First-principles data

PET-OMAD-S (machine-learned potential) predicts that orthorhombic As1 Bi1 Ga1 In1 in #25 (at the lattice parameters of InGaAsSb) has a bulk modulus K of 57 GPa.

PET-OMat-S (machine-learned potential) gives trigonal Co1 Ni1 Ru1 Si6 in #156 a bulk modulus K of 151 GPa.

PBEsol gives rhombohedral Li2 O6 Sb1 Ta1 in #146 a bulk modulus K of 143 GPa.

WC gives cubic VSe (vanadium monoselenide) in #225 (remark: not the ground state) a bulk modulus K of 81 GPa.

PBEsol predicts that cubic ordered AlAs0.25P0.75 in #215 has a bulk modulus K of 83 GPa.

PBEsol gives t-tellurium a bulk modulus K of 37 GPa. In the lab, it shows a bulk modulus of 22 GPa (trigonal).

RPBE predicts that hexagonal ordered Si0.5Ge0.5 in #194 has a bulk modulus K of 70 GPa.

PBE gives rhombohedral C1 Ga2 S1 in #160 a bulk modulus K of 75 GPa.

PBE predicts that orthorhombic nickel monosilicide in #62 has a bulk modulus K of 167 GPa. As measured, it has a bulk modulus of 165 GPa (powder, 300 K, synchrotron X-ray diffraction in a diamond anvil cell).

PET-OMAD-S (machine-learned potential) predicts that rhombohedral Al1 Au1 S1 Te1 in #160 has a bulk modulus K of 50 GPa.

LDA predicts that rhombohedral ordered Mg0.75Zn0.25O in #166 has a bulk modulus K of 185 GPa.

PBE+D3(BJ) gives rhombohedral MgI2 (magnesium iodide) in #166 a bulk modulus K of 18 GPa.

PBEsol predicts that trigonal ordered CdS0.5Te0.5 in #156 has a bulk modulus K of 49 GPa.

vdW-DF-cx gives rhombohedral Cs2 F1 I1 in #166 a bulk modulus K of 16 GPa.

MACE-MPA-0 (machine-learned potential) predicts that tetragonal Mn1 Ni6 Pt1 in #123 has a bulk modulus K of 196 GPa.

RPBE gives rock-salt PbSe in Fm-3m a bulk modulus K of 42 GPa. When it is measured, the bulk modulus is 50 GPa.

MACE-MPA-0 (machine-learned potential) gives Si3CO8 in P1 a bulk modulus K of 46 GPa.

PBEsol gives trigonal S1 Se1 Sn3 Te1 in #156 a bulk modulus K of 54 GPa.

LDA gives orthorhombic ordered AlP0.5As0.25Sb0.25 in #25 a bulk modulus K of 75 GPa.

PET-OMat-S (machine-learned potential) gives cubic Al3 Ru1 Sc4 in #229 a bulk modulus K of 93 GPa.

PBEsol+D3(BJ) predicts that rhombohedral ordered CdSe0.5Te0.5 in #160 has a bulk modulus K of 55 GPa.

SevenNet-0 (machine-learned potential) gives hexagonal Cu4 Ga2 Zr3 in #189 a bulk modulus K of 130 GPa.

SevenNet-0 (machine-learned potential) gives tetragonal ordered Sr0.5Ca0.5CoO2 in #139 a bulk modulus K of 92 GPa.

MACE-MPA-0 (machine-learned potential) predicts that triclinic Hf1 Se8 V3 in #1 has a bulk modulus K of 51 GPa.